Calculated properties

r2SCAN predicts that hexagonal vanadium diboride has a mean atomic volume of 8 Å³/atom. As measured, it has a volume of 7.82 Å³/atom (diffraction).
PBEsol gives ZnGeN2 (zinc germanium nitride) (space group R-3m) (biaxially strained by -2.4% in the (0001) plane) a mean atomic volume of 9 Å³/atom. In experiments on unstrained ZnGeN2 (Pna21), the volume is 11.40 Å³/atom (diffraction).
LDA predicts that Al2Ir (space group P4/mmm) has a mean atomic volume of 16 Å³/atom.
PET-MAD-S 1.6 (machine-learned potential) predicts that rutile iridium dioxide has a mean atomic volume of 11 Å³/atom. As measured, it has a volume of 10.68 Å³/atom (diffraction).
PBE predicts that SrBi2O6 (space group P-31m) has a mean atomic volume of 17 Å³/atom. Experiment gives it a volume of 15.77 Å³/atom (diffraction).
PET-OMat-S (machine-learned potential) predicts that Hf4CN3 (space group Pm-3m) has a mean atomic volume of 12 Å³/atom.
PET-OMat-S (machine-learned potential) predicts that B2AlN3 (space group Imm2) has a mean atomic volume of 7 Å³/atom.
EAM (force field) gives ZrW2 (space group Fd-3m) a mean atomic volume of 19 Å³/atom. In the lab, ZrW2 (Fd-3m) shows a volume of 18.40 Å³/atom (diffraction).
LDA gives Mg3As2 (magnesium arsenide) (space group C2/m) a mean atomic volume of 20 Å³/atom. As measured, Mg3As2 (Pn-3m) has a volume of 22.70 Å³/atom (diffraction).
PBEsol gives GaB2As2Sb (space group I-4m2) a mean atomic volume of 18 Å³/atom.
PBEsol predicts that wurtzite magnesium selenide has a mean atomic volume of 26 Å³/atom.
PBE+D3 gives ordered ZnS0.5Se0.5 (space group P-4m2) a mean atomic volume of 21 Å³/atom.